DFT results

1. TiRuSn₄ in P6₂22, no. 180: r2SCAN computed energy gap 0.0 eV
2. TlFeS₂ in Ima2, no. 46: HSE06 net magnetic moment μ 0.0 Bohr magnetons per atom
3. rocksaline MgWN₂: r2SCAN heat of formation -1.1 eV/atom
4. cobalt blue (CoAl₂O₄), double counting: fixed, kelvin: 600: PBEsol+DMFT at 600 K with a fixed double counting, paramagnetic computed paramagnetic-phase band gap from dynamical mean-field theory 4.7 eV, largest screened local moment along one axis from paramagnetic DMFT 2.8 Bohr magnetons, largest unscreened (instantaneous) local moment along one axis within DMFT 2.84 Bohr magnetons [experimental value: CoAl2O4 (Fd-3m): band gap 3.9 eV (powder, nanostructure, diffuse reflectance)]
5. CoH in P63mc: r2SCAN ρ 7.17 g/cc, energy relative to competing phases 200 meV/atom, cohesive energy per atom 3.33 eV/atom, N(E_F) 0.61 per eV per atom
6. Na₃VO₂F₄ in Pc, no. 7: r2SCAN V/N 12 Å3/atom
7. W₄Co₃B₂ in Cmmm, no. 65: r2SCAN V/N 12 Å3/atom
8. magnesium antimonide in P4₂/nmc, no. 137: diffusion Monte Carlo on cohesion (with LDA's fixed nodes) DMC cohesive energy 2.46 eV/atom
9. Tl₃GaF₆ in C2/m, no. 12: r²SCAN+rVV10 rigidity modulus 8 GPa, Young's modulus 22 GPa
10. CuInCr₂Se₄ in I4̄, no. 82: a learned potential, on a structure that the potential relaxed and DFT didn't equilibrium volume V_0 from ML force field relaxation only (no DFT relaxation) 23.71 Å3/atom, MLIP formation energy (MLIP-relaxed structure, no DFT relaxation) -0.423 eV/atom, MLP-predicted formation energy with respect to competing phases for a structure relaxed by the MLP only, without DFT 195 meV/atom
11. RbNaCdTe2 in I-4m2: r2SCAN computed energy gap 1.6 eV
12. CsPb2InO6 in Immm: r²SCAN+rVV10 ρ 6.97 g/cc, energy relative to competing phases 26 meV/atom, cohesive energy per atom 4.03 eV/atom
13. NaYSn in P63/mmc: optB86b-vdW ρ 4.84 g/cc, N(E_F) 0.103 per eV per atom
14. K₃RhO₃ in P1̄, no. 2: a learned potential, which relaxed it where DFT didn't relaxed volume (MLIP only) 17.73 Å3/atom, MLIP formation energy of the MLIP-relaxed structure -1.245 eV/atom, energy above hull (E_hull) from relaxation with only a machine learning interatomic potential 7 meV/atom
15. Ba₄AgAsTe₂ in I4/mmm, no. 139: r2SCAN V/N 42 Å3/atom
16. NiPd₃ in I4/mmm, no. 139: PBE ρ 10.91 g/cc, energy relative to competing phases 23 meV/atom, cohesive energy per atom 3.95 eV/atom, N(E_F) 1.61 per eV per atom
17. ZnCo₄O₅ in I4̄m2, no. 119: r²SCAN+U V/N 12 Å3/atom
18. rubidium tetrafluoroaluminate in P4/mbm, no. 127: r²SCAN0 net magnetic moment μ 0.0 Bohr magnetons per atom
19. GaAlP₂ in P4̄m2, no. 115: DD-RSH-CAM with spin-orbit coupling computed DD-RSH-CAM direct–fundamental gap difference E_g,dir − E_g 0.05 eV
20. Mo2BrF5 in I41md: r²SCAN+U V/N 23 Å3/atom
21. InCrCl₃ in C2/c, no. 15: r²SCAN+U max. atomic moment 3.47 Bohr magnetons, μ_0M 0.37 T, magnetic energy difference ΔE = E_other − E_FM (lowest-energy other order) 3.2 meV per magnetic atom
22. Fe₃Sb₂O₁₀ in C2, no. 5: r²SCAN+U max. atomic moment 3.99 Bohr magnetons, μ_0M 0.00 T, magnetic energy difference ΔE = E_other − E_FM (lowest-energy other order) -51 meV per magnetic atom
23. Cu₂Fe₃PdO₈ in R3̄m, no. 166: r2SCAN V/N 11 Å3/atom
24. GdBO3 in P21: r²SCAN+rVV10 computed energy gap 4.5 eV